Computed values

## VTaO$_5$ in P2$_1$/m, (010)-oriented surface, 3.7 Å thick film
r2SCAN results
ionization potential: 7.18 eV

## Sn$_3$SeS$_5$ in R3, nanosheet, 2 monolayers
HSE06 results
remark: doubtful
ionization potential: 7.25 eV

## BiLiMg in F$\bar{4}$3m, (110)-oriented surface, 4.6 Å thick film
PBEsol results
remark: doubtful: the cells may differ in a second way, such as a distortion that only some of them made, so their differences needn't come from the stated change
ionization potential: 4.28 eV

## 3R-WS$_2$ in R3m, nanosheet, 2 monolayers
r2SCAN+rVV10 results
remark: doubtful
ionization potential: 5.41 eV
observed: WS2 (R3m): ionisation energy 5.74 eV (film, 1 layer)